Calculated properties

Q: What does DD-r2SCANH with spin-orbit coupling give for Cu2In2S5Zn (space group C222_1)?
A: The calculated bandgap energy is 1.46 eV.

Q: What does r2SCAN+rVV10 give for Li2HgPb (space group Fm-3m)?
A: The formation energy per atom is -0.33 eV atom⁻¹.

Q: What does HSE06 give for Ca2NdO6Ta (space group Pc)?
A: The volumetric mass density is 6.20 g/cc and the E_hull (compound itself excluded from the hull) is -9 meV/atom.

Task: estimate the HSE06 result for In2MoO6 (space group P4_2/mnm).
Answer: calculated bandgap energy 2.33 eV

Task: estimate the r2SCAN result for AgAs2Ga3Se2 (space group P-4m2).
Answer: electronic contribution to the dielectric constant from r2SCAN 9.75

Task: estimate the Boltzmann equation in r2SCAN result for O4PbZr (space group P2/c) (temperature: 300).
Answer: average lattice thermal conductivity at 300 K from the Boltzmann transport equation with r2SCAN 8.70 W/mK, smallest eigenvalue of the κ_L tensor at 300 K (r2SCAN-BTE) 6.74 W/mK, max-to-min anisotropy ratio of the phonon thermal conductivity at 300 K from r²SCAN BTE calculations 1.49, mean relative phonon linewidth at 300 K (r2SCAN) 1.8 % and coherence fraction κ_C/(κ_P + κ_C) at 300 K from r2SCAN BTE calculations 4.28 %

Task: estimate the HSE06 result for Ca3Ga4O9 (space group Cmm2).
Answer: calculated direct band gap 4.45 eV

Q: What does HSE06 give for Cd2Se3Zn (space group Cc)?
A: The calculated bandgap energy is 1.69 eV.
When Cd2Se3Zn (alloy, P63mc) is measured, the band gap is 1.99 eV (295 K, photoluminescence).